First-principles data

As measured, GaCuSe2 (chalcopyrite, I-42d) at ambient pressure has a = 5.612 Å and a density of 5.56 g/cm³. Calculations on chalcopyrite GaCuSe2 (under 6 GPa pressure) with DFT-PBEsol yield a unit-cell parameter a of 5.461 Å, a c-axis length of 10.86 Å, a crystal density of 5.974 g/cm³, a mean NN distance of 2.345 Å, a shortest bond length from Ga to its first coordination sphere of 2.392 Å and a distance from Ga to its farthest first-shell neighbor of 2.392 Å.

Calculations on Pt4GeSi3 (Pm) (+1% biaxial strain in the (010) plane) with DFT-PBEsol yield a unit-cell parameter a of 5.684 Å, a lattice constant b of 3.579 Å, a c-axis length of 6.032 Å, a crystal density of 12.69 g/cm³, a mean NN distance of 2.436 Å and a shortest bond length from Ge to its first coordination sphere of 2.514 Å.

When unstrained GaAgSe2 (chalcopyrite, I-42d) is measured, a = 5.992, c = 10.886 Å and the density is 5.84 g/cm³ (X-ray). Calculations on chalcopyrite GaAgSe2 (I-42d) ((001) in-plane biaxial strain of -3.6%) with DFT-PBEsol yield a unit-cell parameter a of 5.703 Å, a c-axis length of 11.68 Å, a crystal density of 5.868 g/cm³, a mean NN distance of 2.454 Å, a shortest bond length from Ga to its first coordination sphere of 2.417 Å and a distance from Ga to its farthest first-shell neighbor of 2.417 Å.

Calculations on monoclinic GaIn3N4 (Cm) ((100) in-plane biaxial strain of -1.2%) with DFT-PBEsol yield a unit-cell parameter a of 12.72 Å, a lattice constant b of 3.401 Å, a c-axis length of 5.908 Å, a crystal density of 6.884 g/cm³, a mean NN distance of 2.039 Å and a shortest bond length from Ga to its first coordination sphere of 1.960 Å.

Experimentally, As2Se3 (C2/m) has a = 13.37, b = 3.73, c = 9.31 Å (powder, diffraction, on the paper's own axes). Experimentally, unstrained As2Se3 (amorphous) has a density of 4.58 g/cm³ (298 K). With PBE+D3(BJ), we obtain for monoclinic As2Se3 (C2/m) ((100) in-plane biaxial strain of +4.5%) a unit-cell parameter a of 12.98 Å, a lattice constant b of 3.917 Å, a c-axis length of 9.697 Å, a crystal density of 5.270 g/cm³, a mean NN distance of 2.544 Å and a shortest bond length from Se to its first coordination sphere of 2.447 Å.

With DFT-PBE, we obtain for tetragonal SnInLa4Si4 (P4/m) (under 4.5 GPa pressure) a unit-cell parameter a of 7.342 Å, a c-axis length of 4.429 Å, a crystal density of 6.271 g/cm³, a mean NN distance of 2.766 Å, a shortest bond length from Sn to its first coordination sphere of 2.984 Å and a distance from Sn to its farthest first-shell neighbor of 2.984 Å.

Calculations on tetragonal AuNi3O4 (P4_2mc) with PBE+U yield a unit-cell parameter a of 5.672 Å and a c-axis length of 5.699 Å.

With DFT (LDA), we obtain for tetragonal Ni2HfCaC2 (P-4m2) a unit-cell parameter a of 3.528 Å, a c-axis length of 6.560 Å, a crystal density of 7.320 g/cm³, a mean NN distance of 1.982 Å, a shortest bond length from C to its first coordination sphere of 1.766 Å and a distance from C to its farthest first-shell neighbor of 1.766 Å.

As measured, TaTe2 (C2/m) has a = 14.76, b = 3.63, c = 9.32 Å (X-ray diffraction at room temperature, on the paper's own axes). As measured, unstrained TaTe2 (C2/m) has a density of 9.4 g/cm³. Calculations on monoclinic TaTe2 (C2/m) (under uniaxial strain of +1% in the [100] direction) with PBE+D3(BJ) yield a unit-cell parameter a of 14.64 Å, a lattice constant b of 3.596 Å, a c-axis length of 9.243 Å, a crystal density of 9.517 g/cm³, a mean NN distance of 2.741 Å and a shortest bond length from Ta to its first coordination sphere of 2.671 Å.

Calculations on trigonal Zn4S3Se (P3m1) with DFT-PBEsol yield a unit-cell parameter a of 3.835 Å, a c-axis length of 12.57 Å, a crystal density of 4.530 g/cm³ and a mean NN distance of 2.332 Å.

Calculations on orthorhombic ReMoS3Se (Pmm2) ((010) in-plane biaxial strain of -0.8%) with rev-vdW-DF2 yield a unit-cell parameter a of 3.135 Å, a lattice constant b of 12.57 Å, a c-axis length of 5.487 Å, a crystal density of 7.025 g/cm³, a mean NN distance of 2.421 Å and a shortest bond length from Se to its first coordination sphere of 2.540 Å.

Calculations on trigonal Al3Ga2InN6 (P3m1) with DFT-PBE yield a unit-cell parameter a of 3.224 Å, a c-axis length of 15.82 Å, a crystal density of 4.891 g/cm³ and a mean NN distance of 1.937 Å.

In experiments on unstrained Ti5Ge3 (D8_8, P63/mcm), a = 7.563, c = 5.228 Å. With DFT-PBEsol, we obtain for hexagonal Ti5Ge3 (P6_3/mcm) (under uniaxial strain of -3% in the [1-100] direction) a unit-cell parameter a of 7.356 Å, a c-axis length of 5.167 Å, a crystal density of 6.142 g/cm³, a mean NN distance of 2.544 Å, a shortest bond length from Ti to its first coordination sphere of 2.513 Å and a distance from Ti to its farthest first-shell neighbor of 3.274 Å.

In the lab, FeLaO3 (orthorhombic perovskite, Pbnm setting, Pnma) shows a density of 6.656 g/cm³ (X-ray density). With DFT-PBEsol, we obtain for cubic FeLaO3 (Pm-3m) a unit-cell parameter a of 3.804 Å, a crystal density of 7.321 g/cm³ and a mean NN distance of 2.060 Å.

With rVV10, we obtain for triclinic CuH4CoO4 (P-1) (under uniaxial strain of -0.8% in the [100] direction) a unit-cell parameter a of 3.276 Å, a lattice constant b of 4.627 Å, a c-axis length of 5.515 Å, a crystal density of 3.826 g/cm³, a mean NN distance of 1.188 Å and a shortest bond length from Cu to its first coordination sphere of 1.996 Å.

Calculations on monoclinic Al4AsSb3 (Cm) ((010) in-plane biaxial strain of +1.5%) with DFT-PBEsol yield a unit-cell parameter a of 14.38 Å, a lattice constant b of 4.241 Å, a c-axis length of 7.513 Å, a crystal density of 4.035 g/cm³, a mean NN distance of 2.588 Å and a shortest bond length from Al to its first coordination sphere of 2.502 Å.

With DFT-PBE, we obtain for orthorhombic VTi3Si4 (Pmmm) ((010) in-plane biaxial strain of +3%) a unit-cell parameter a of 3.640 Å, a lattice constant b of 4.067 Å, a c-axis length of 7.786 Å, a crystal density of 4.422 g/cm³, a mean NN distance of 2.653 Å and a shortest bond length from V to its first coordination sphere of 2.639 Å.

Calculations on WMoSi4 (P2) (-1.5% biaxial strain in the (001) plane) with DFT-PBEsol yield a unit-cell parameter a of 4.503 Å, a lattice constant b of 7.804 Å, a c-axis length of 6.648 Å, a crystal density of 8.361 g/cm³, a mean NN distance of 2.562 Å and a shortest bond length from Si to its first coordination sphere of 2.553 Å.

Experiment gives unstrained Cu5Y (P6/mmm) a = 5.005, c = 4.097 Å (diffraction). With DFT (r2SCAN), we obtain for CaCu5-type Cu5Y ((0001) in-plane biaxial strain of -1%) a unit-cell parameter a of 4.958 Å, a c-axis length of 4.064 Å, a crystal density of 7.804 g/cm³, a mean NN distance of 2.545 Å, a shortest bond length from Y to its first coordination sphere of 2.863 Å and a distance from Y to its farthest first-shell neighbor of 3.205 Å.

Calculations on orthorhombic Fe4NiCrO8 (Imm2) with PBE+U yield a unit-cell parameter a of 6.150 Å, a lattice constant b of 6.216 Å and a c-axis length of 8.195 Å.

Experiment gives RhSi (P21/c) a = 4.589, b = 4.573, c = 5.524 Å (powder, on the paper's own axes). Experiment gives unstrained RhSi (B20, P213) a density of 8.5 g/cm³ (X-ray density). Calculations on monoclinic RhSi (P2_1/c) (under uniaxial strain of -1.2% in the [001] direction) with DFT-PBE yield a unit-cell parameter a of 4.630 Å, a lattice constant b of 4.624 Å, a c-axis length of 5.569 Å, a crystal density of 8.061 g/cm³, a mean NN distance of 2.420 Å and a shortest bond length from Si to its first coordination sphere of 2.420 Å.

With DFT-PBEsol, we obtain for rhombohedral AlIn3Sb4 (R3m) ((0001) in-plane biaxial strain of +1.5%) a unit-cell parameter a of 4.619 Å, a c-axis length of 88.23 Å, a crystal density of 5.246 g/cm³, a mean NN distance of 2.778 Å, a shortest bond length from Sb to its first coordination sphere of 2.670 Å and a distance from Sb to its farthest first-shell neighbor of 2.834 Å.

With DFT-PBE, we obtain for hexagonal Fe13La3B2 (P6/mmm) a unit-cell parameter a of 5.176 Å and a c-axis length of 11.06 Å.

With DFT-PBEsol, we obtain for rhombohedral Ta2NbTi2C5 (R3m) (under uniaxial strain of -1% in the [1-100] direction) a unit-cell parameter a of 3.086 Å, a c-axis length of 38.06 Å, a crystal density of 9.634 g/cm³, a mean NN distance of 2.179 Å, a shortest bond length from C to its first coordination sphere of 2.153 Å and a distance from C to its farthest first-shell neighbor of 2.218 Å.

With DFT-PBEsol, we obtain for FeNi2Ge (P4/mmm) (remark: not the ground state) a unit-cell parameter a of 3.531 Å, a c-axis length of 3.586 Å, a crystal density of 9.135 g/cm³, a mean NN distance of 2.496 Å, a shortest bond length from Ni to its first coordination sphere of 2.496 Å and a distance from Ni to its farthest first-shell neighbor of 2.516 Å.

Calculations on tetragonal Cr9YSi2 (I4_1/amd) with DFT-PBE yield a unit-cell parameter a of 10.07 Å and a c-axis length of 6.286 Å.

Experiment gives AlYO3 (Pnma) a = 5.33, b = 7.37, c = 5.18 Å (on the paper's own axes). Experiment gives AlYO3 (orthorhombic, Pnma) a density of 5.35 g/cm³ (single crystal, undoped). Calculations on YAP (AlYO3) (under uniaxial strain of -1% in the [001] direction) with DFT-PBEsol yield a unit-cell parameter a of 5.345 Å, a lattice constant b of 7.386 Å, a c-axis length of 5.111 Å, a crystal density of 5.395 g/cm³, a mean NN distance of 1.967 Å and a shortest bond length from Y to its first coordination sphere of 2.232 Å.

Calculations on trigonal Sn2AuPd2Cu (P-3m1) with DFT-PBE yield a unit-cell parameter a of 4.678 Å, a c-axis length of 5.599 Å, a crystal density of 11.12 g/cm³ and a mean NN distance of 2.745 Å.

Calculations on trigonal CdMgSTe (P3m1) ((0001) in-plane biaxial strain of +1%) with DFT-PBE yield a unit-cell parameter a of 4.427 Å, a c-axis length of 7.069 Å, a crystal density of 4.102 g/cm³, a mean NN distance of 2.582 Å, a shortest bond length from S to its first coordination sphere of 2.453 Å and a distance from S to its farthest first-shell neighbor of 2.655 Å.

As measured, SbFeO2F2 (C2/c) has a = 11.913, b = 4.96, c = 5.5 Å (single crystal, 293 K, single-crystal X-ray diffraction, on the paper's own axes). Calculations on monoclinic SbFeO2F2 (C2/c) (under 4 GPa pressure) with DFT (r2SCAN) yield a unit-cell parameter a of 11.77 Å, a lattice constant b of 4.876 Å, a c-axis length of 5.381 Å, a crystal density of 5.514 g/cm³, a mean NN distance of 1.950 Å and a shortest bond length from Sb to its first coordination sphere of 2.000 Å.

As measured, Pd2Si (P-62m) at ambient pressure has a density of 9.59 g/cm³. Calculations on hexagonal Pd2Si (P6_3/mmc) (under 20 GPa pressure) with DFT (r2SCAN) yield a unit-cell parameter a of 4.095 Å, a crystal density of 10.29 g/cm³, a mean NN distance of 2.468 Å and an average Pd-site bond length (first coordination sphere) of 2.668 Å.

Measurements on SiZrO4 (zircon, I41/amd) at ambient pressure find a density of 4.69 g/cm³ (298 K). With DFT-PBEsol, we obtain for tetragonal SiZrO4 (P-4m2) (under 3 GPa pressure) a unit-cell parameter a of 3.306 Å, a c-axis length of 5.387 Å, a crystal density of 5.170 g/cm³, a mean NN distance of 1.878 Å and an average of the 4 shortest interatomic distances from the Si site of 1.813 Å.